DFT results

Within GGA-PBEsol, Ag2PtF6 in R-3 (remark: without LO-TO splitting) is found to have a highest Γ-point phonon frequency of 555 cm⁻¹.
Within GGA-PBEsol, In3Al2P2Sb3 in R3m, No. 160 (keeping the In3Ga2P2Sb3 lattice) (remark: without LO-TO splitting) is found to have a highest Γ-point phonon frequency of 332 cm⁻¹.
Within HSE, cubic Pt3Al ((001)-plane biaxial strain: -3.6%, cell clamped out of plane) (remark: without LO-TO splitting) is found to have a highest Γ-point phonon frequency of 270 cm⁻¹.
Y2La2ON3 in Pm, No. 6 was studied in SevenNet-l3i5 (machine-learned potential) (remark: without LO-TO splitting), where its highest Γ-point phonon frequency equals 460 cm⁻¹.
Cu2ZnSiSe2Te2 in Fmm2 was studied in PET-OMAD-S (machine-learned potential) (remark: without LO-TO splitting), where its highest Γ-point phonon frequency equals 364 cm⁻¹.
Within BEEF-vdW, MgZnPbSnS4 in P2/m (remark: without LO-TO splitting) is found to have a highest Γ-point phonon frequency of 254 cm⁻¹.
Within r²SCAN, BaTlO6I in P312, No. 149 (remark: without LO-TO splitting) is found to have a highest Γ-point phonon frequency of 687 cm⁻¹.
Within r²SCAN, cadmium hafnate in R-3, No. 148 (remark: without LO-TO splitting) is found to have a highest Γ-point phonon frequency of 655 cm⁻¹.
SrAcGaO4 in I4mm, No. 107 was studied in r²SCAN (remark: without LO-TO splitting), where its highest Γ-point phonon frequency equals 616 cm⁻¹.
cinnabar-type cadmium(II) telluride (biaxial ε∥ = -1.2%, (10-10) plane) was studied in PET-MAD-S 1.6 (machine-learned potential) (remark: without LO-TO splitting), where its highest Γ-point phonon frequency equals 164 cm⁻¹. When unstrained CdTe (F-43m) is measured, the highest zone-centre phonon is 141 cm⁻¹ (Raman scattering).
Within PET-OMAD-S (machine-learned potential), CaCdBi in I4/mmm (remark: without LO-TO splitting) is found to have a highest Γ-point phonon frequency of 176 cm⁻¹.
Within HSE, HfRhPdAg in Pmmm, No. 47 (remark: without LO-TO splitting) is found to have a highest Γ-point phonon frequency of 218 cm⁻¹.
Within r²SCAN+D3(BJ), 3R-tungsten disulphide (uniaxial strain ε = -0.8% along [1-100]) (remark: without LO-TO splitting) is found to have a highest Γ-point phonon frequency of 441 cm⁻¹. When WS2 (P63/mmc) is measured, the highest zone-centre phonon is 438 cm⁻¹ (at 300 K, by infrared reflectance, on a pressed pellet).
BaSiP2O8 in C2/m, No. 12 (6 GPa) was studied in r²SCAN (remark: without LO-TO splitting), where its highest Γ-point phonon frequency equals 1234 cm⁻¹.
Within GGA-PBEsol, Mg4Pt3AuGa2 in C2 (+1% biaxial strain in the (001) plane) (remark: without LO-TO splitting) is found to have a highest Γ-point phonon frequency of 285 cm⁻¹.
Within DFT-LDA, MnCoS2 in P-4m2, No. 115 (remark: without LO-TO splitting) is found to have a highest Γ-point phonon frequency of 448 cm⁻¹.